Computed values

1. WSeTe, neutral Se_Te in a sheet, in-plane strain ε_xx = ε_yy = +1.2%, 36 atoms per cell: GGA-PBEsol (remark: doubtful) electron affinity (EA) 4.04 eV
2. antifluorite Li2Se, (110) face, d_slab = 8.5 Å: RPBE electron affinity (EA) 1.51 eV
3. HfS3 (space group P21/m), sheet, 3 layers: PBE+D3(BJ) valence band maximum below the vacuum level 5.87 eV
4. wurtzite BeO, Li_Be, doped with 12.5% lithium and biaxially strained by +2.4% in the (0001) plane: revPBE+D3(BJ) calculated largest energy gap near the Fermi level 6.739 eV, calculated E_gap (HOMO-LUMO) 0.000 eV; vs observed: undoped BeO (wurtzite, P63mc): band gap = 10.6 eV
5. chalcopyrite AgInS2: GGA-PBEsol V/N 23.8 Å^3/atom; vs observed: volume = 24.16 Å³/atom (diffraction)
6. PdZn (space group R-3m): SevenNet-l3i5 (machine-learned potential) V/N 15.0 Å^3/atom; vs observed: PdZn (P4/mmm): volume = 14.06 Å³/atom (diffraction)
7. SnGe2SeTe2 (space group Cm), In_Ge (site 1 of 2), site fraction 1/8: GGA-PBEsol (remark: doubtful) substitution energy -0.30 eV
8. antifluorite Li2Te (space group Fm-3m), As substituting for Te, 12.5% As: HSEsol calculated largest energy gap near the Fermi level 2.563 eV, calculated E_gap (HOMO-LUMO) 0.000 eV